- Ru₄Zn₂SnGe [P4/mmm]: r2SCAN cell volume per atom 14 Å³/atom
- InAl₂SbAs₂ [P3m1]: LDA cell volume per atom 26 Å³/atom
- MgPbSn₂Te₄ [P2/m]: HSE06 cell volume per atom 31 Å³/atom
- LaFeGe₃ [I4mm], -2.25% isotropic strain within the (001) plane: HSE06 cell volume per atom 18 Å³/atom [experiment: unstrained LaFeGe3 (I4mm): volume 19.01 Å³/atom (295 K, diffraction)]
- WNb5C6 [P-6m2]: OFR2 cell volume per atom 11 Å³/atom
- LaPt2Zn3 [P6/mmm]: HSE06 cell volume per atom 18 Å³/atom
- HfPd5 [Cmmm]: HSE06 cell volume per atom 16 Å³/atom
- W₅Pt [Cmmm]: WC cell volume per atom 16 Å³/atom
- Hf₃Zr₃Rh₄Cu₂ [I4/mmm]: PET-MAD-S 1.6 (machine-learned potential) cell volume per atom 17 Å³/atom
- CaAuNiGe₂ [I4̄m2]: HISS+SOC cell volume per atom 18 Å³/atom
- NaAgCl₂ [P4̄m2]: PBEsol cell volume per atom 27 Å³/atom
- Cs₂SF₄Cl₂ [I4/m]: r2SCAN cell volume per atom 28 Å³/atom
- B₄AlSb₃As₂ [Imm2], +2.25% [001] uniaxial strain: HSE06 cell volume per atom 18 Å³/atom
- BaCuIn₅ [P4/mmm]: MACE-MPA-0 (machine-learned potential) cell volume per atom 27 Å³/atom
- CsAuF₆ [R3̄], -2% isotropic strain within the (101̄0) plane: vdW-DF-C09 cell volume per atom 15 Å³/atom
- PbZnSn₂Sb₄ [I4̄], pressure: 4.5 GPa: GAM cell volume per atom 35 Å³/atom